First-principles data

revTPSS run on AuVS2 (R-3m) finished: cell volume per atom = 16.5 A^3/atom; vs measured: AuVS2 (P63/mmc): volume = 16.49 Å³/atom (diffraction)